| crystal | symmetry | system | measured | method | theoretical energy band gap [eV] |
|---|---|---|---|---|---|
| thortveitite-type YDS | - | (100) plane strained biaxially by +1.5% | - | DFT-LDA | 4.71 |
| gallium aluminum nitride GaAl2N3 | I-4m2 | - | GaAl2N3 (alloy, P63mc): band gap = 4.87 eV (film, optical transmittance and reflectance) | DFT-LDA | 3.22 |